PrNi2Sb2 in #139 / PBE (remark: not the ground state; doubtful) / density of states N(E) averaged over approximately EF ± 0.2 eV 1.917 states/eV per atom / electron spin polarization in an energy window around EF 75.87 % / largest local spin magnetic moment μ_spin 2.226 μ_B
CoNi2Si6 in #139 / PBEsol / density of states N(E) averaged over approximately EF ± 0.2 eV 0.156 states/eV per atom
MgHf in #166 / LDA (remark: without LO-TO splitting) / ω_max(Γ) 242 cm^-1
ordered ZnTe0.25Se0.75 in #215 / PBE / ΔEf -0.6 eV per atom
NaLiY2Se4 in #8 / LDA / effective mass of electrons 0.44 m₀
AlN / PET-MAD-S 1.6 (machine-learned potential) / ΔEf -1.6 eV per atom [experiment: formation enthalpy = -1.648 eV/atom (298.15 K)]
HfTaCrN3 in #44 / SevenNet-0 (machine-learned potential) / frequency of the lowest Γ-point optical mode (negative values denote imaginary frequencies) 43.31 cm^-1
MgCd3S2Te2 in #156, constrained to the MgZn3S2Te2 lattice / PBE (remark: without LO-TO splitting) / ω_max(Γ) 393 cm^-1
MgZnO2 in P4/mmm / GW (G0W0@PBEsol) / calculated Eg (direct) 4.640 eV [experiment: MgZnO2 (alloy, P63mc): band gap = 4.5 eV (film)]
SrCu2Sb2 in #129, (001) plane strained biaxially by -0.5% / revTPSS / density of states N(E) averaged over approximately EF ± 0.2 eV 0.296 states/eV per atom
ordered Ga0.375Al0.625N in #156, P3m1 ordering, 25% unlike pairs / r2SCAN (remark: doubtful: it includes the strain energy of another functional's geometry) / ΔEf -1.3 eV per atom
rutile VO2 in P42/mnm, +1% uniaxial strain along [100] / LDA / total magnetic moment per atom 0.3 μB/atom
Li5HfNAs2 in P4/mmm / MACE-MPA-0 (machine-learned potential) / isotropic shear modulus μ (Hill approximation) 48.70 GPa / Hill-averaged Young's modulus 119.8 GPa / elastic tensor component C11 147.6 GPa / elastic tensor component C12 25.05 GPa / elastic tensor component C13 29.65 GPa / elastic tensor component C33 212.3 GPa
WTi2VO8 in #35 / PBEsol / density of states N(E) averaged over approximately EF ± 0.4 eV 0.457 states/eV per atom / electron spin polarization in an energy window around EF 44.09 % / largest local spin magnetic moment μ_spin 1.535 μ_B
Nb2MoWS8, isolated sheet / GFN1-xTB (tight binding) (remark: doubtful: the gap is so narrow that the bands may be crossed or inverted) / calculated Eg (direct) 0.059 eV
InAl2Sb3 in #156, +1% [0001] uniaxial strain, lateral dimensions fixed / PBEsol / frequency of the lowest Γ-point optical mode (negative values denote imaginary frequencies) 36.49 cm^-1
Co2Au2In3Al3 in #6, (001) plane strained biaxially by -1.2% / MACE-MPA-0 (machine-learned potential) / mean atomic volume 18 Å³ per atom
ordered Sn0.4Si0.6 in #8, (001) plane strained biaxially by +2% / SevenNet-0 (machine-learned potential) / frequency of the lowest Γ-point optical mode (negative values denote imaginary frequencies) 49.54 cm^-1
spinel MgRh2O4 / PBE (remark: without LO-TO splitting) / ω_max(Γ) 591 cm^-1
VGe3 in Pm-3n / SevenNet-0 (machine-learned potential) / ΔEf 0.1 eV per atom
AlTaO4 in Cmc21, at 5 GPa / MACE-MPA-0 (machine-learned potential) / mean atomic volume 12 Å³ per atom [experiment: AlTaO4 (C2/m) at ambient pressure: volume = 11.73 Å³/atom (diffraction)]
TiBi2FeO6 in #12 / PBEsol / mean atomic volume 12 Å³ per atom
Sb2S3 in #62, uniaxial strain ε = -0.75% along [010] / CHGNet 0.3.0+D3(BJ) (machine-learned potential) / frequency of the lowest Γ-point optical mode (negative values denote imaginary frequencies) 11.14 cm^-1
Pt3NiTe4 in #160, uniaxial strain ε = -3.6% along [11-20] / rev-vdW-DF2 / mean atomic volume 22 Å³ per atom